CrFeH (Pmma, No. 51), +1.5% biaxial strain parallel to (100), zero out-of-plane strain by GGA-PBEsol → density of states within about 0.2 eV of the Fermi level 0.794 states/eV per atom, energy relative to the unstrained cell 7.219 meV/atom, mean in-plane stress, positive in tension 9.729 GPa
Chevrel-phase Mo3S4 by WC (remark: doubtful: it includes the strain energy of another functional's geometry) → formation energy -0.88 eV/atom
IrTa (P4/nmm, No. 129) by optB88-vdW → density of states within about 0.2 eV of the Fermi level 0.855 states/eV per atom, mean Fermi velocity 4.319 10⁵ m/s
Ag2BeGeSe4 (Ama2, No. 40) by MS-PBEl → density of states within about 0.4 eV of the Fermi level 0.383 states/eV per atom
LiMnPd2 (Fm-3m, No. 225) by PBEsol+SOC → density of states within about 0.2 eV of the Fermi level 0.298 states/eV per atom, largest spin moment on one atom 3.804 μB, largest orbital moment on one atom, in size 0.017 μB
B2CPt2Y (I4/mmm, No. 139), under uniaxial strain of +1% in the [001] direction by HSE06 hybrid DFT → density of states within about 0.2 eV of the Fermi level 0.291 states/eV per atom, energy relative to the unstrained cell 1.480 meV/atom, uniaxial stress, positive in tension 3.489 GPa
Ga2PbPtSr (I4mm, No. 107), under 10 GPa pressure by GGA-PBEsol → density of states within about 0.2 eV of the Fermi level 0.347 states/eV per atom
Lu6Se5 (C2/m, No. 12), (001) biaxial strain, ε = +1.6% by r2SCAN meta-GGA → lattice constant a 6.915 Å, lattice constant b 11.96 Å, lattice constant c 6.710 Å, density 9.238 g/cm³, mean distance to the nearest neighbour 2.800 Å, shortest distance from Lu to its first shell of neighbours 2.798 Å
Ag2PtSr (Cmcm, No. 63) by HSE06 hybrid DFT → computed band gap 0.00 eV
GeV3 (Cmcm, No. 63) by GGA-PBEsol → volume 13.1 Å³/atom [measured: GeV3 (Pm-3n): volume = 13.61 Å³/atom (diffraction)]
GeSc2HfO6 (P-6m2), on the lattice of CdSc2HfO6 by vdW-DF3-opt1 → computed band gap 0.00 eV
Cd3Mg2Se3Te2 (R3m, No. 160) by DFT-LDA (remark: doubtful: it includes the strain energy of another functional's geometry) → formation energy -0.63 eV/atom
cubic BaFeO3 (Pm-3m), +1.2% uniaxial strain along [111] by optPBE-vdW → computed band gap 0.00 eV
Al4Co3Ni5 (P3m1, No. 156) by GGA-PBEsol → volume 11.2 Å³/atom
CsCl-type LuZn, (001) biaxial strain, ε = -1.6% by GGA-PBEsol → density of states within about 0.2 eV of the Fermi level 0.863 states/eV per atom, mean Fermi velocity 3.822 10⁵ m/s, energy relative to the unstrained cell 2.967 meV/atom, mean in-plane stress, positive in tension -1.621 GPa
CoSn2 (I4/mcm, No. 140), +1.6% biaxial strain parallel to (100), zero out-of-plane strain by WC → density of states within about 0.2 eV of the Fermi level 0.558 states/eV per atom
CMoNZr (R3m, No. 160) by DFT-LDA → computed band gap 0.00 eV
Bi2O3 (P31c, No. 159), (0001) biaxial strain, ε = -2.4% by GGA-PBEsol → strain normal to the (0001) plane 0.661 %
PuFe2 (P63/mmc) by HSE12s → computed band gap 0.00 eV
Fe2SnZr (Fm-3m, No. 225), at the lattice parameters of ZrRu2Sn by PBEsol+DMFT → largest lasting moment of a d shell in the paramagnet 0.754 μB, largest instantaneous moment of a d shell 1.907 μB, mass enhancement of the quasiparticles 2.383
AlCoPtTa (F-43m, No. 216) by vdW-DF-cx → density of states within about 0.2 eV of the Fermi level 0.897 states/eV per atom, mean Fermi velocity 2.615 10⁵ m/s, spin polarisation near the Fermi level -43.28 %, largest spin moment on one atom 1.012 μB
Br (C2/m, No. 12), under 6 GPa pressure by PBEsol+D3(BJ) → volume 23.6 Å³/atom [measured: Br (Cmce) at ambient pressure: volume = 32.25 Å³/atom (80 K, diffraction)]
C8H18N2Te4 (C2/m), +1.5% biaxial strain in the (100) plane, other dimensions held by r²SCAN+D3(BJ) → hole mass (harmonic mean over directions) 1.121 m_e
Ba2OTe (P4/nmm, No. 129), (001) biaxial strain, ε = -1% by rSCAN → median energy of the optical transitions 5.861 eV
Be3S2Te2Zn (P3m1, No. 156) by SevenNet-0 (machine-learned potential) → bulk modulus 58 GPa
Au3Pd7 (C2/m) by PET-OMAD-S (machine-learned potential) → bulk modulus 177 GPa
Ti2PtNiGe2 (R3m) by MACE-MPA-0 (machine-learned potential) → lowest optical phonon at the zone centre (negative if imaginary) 91.63 cm⁻¹
Al2Mn (P4/mmm, No. 123) by HSE06 hybrid DFT → density of states within about 0.4 eV of the Fermi level 0.314 states/eV per atom, spin polarisation near the Fermi level -21.79 %, largest spin moment on one atom 3.104 μB
ordered Si0.5Ge0.5O2 (Cmmm, No. 65) by GGA-PBEsol → hole mass (harmonic mean over directions) 1.254 m_e
Cd2InLiSe4 (I-42m, No. 121) by GW (G0W0 from PBE) → computed band gap 2.12 eV
Ag2MgSe4Zr (I-4, No. 82), +3.6% biaxial strain parallel to (001), zero out-of-plane strain by DFT-LDA → hole mass (harmonic mean over directions) 1.111 m_e
FeSi2Zr2 (C2/m, No. 12), under uniaxial strain of -1.5% in the [001] direction by AM05 → density of states within about 0.2 eV of the Fermi level 0.547 states/eV per atom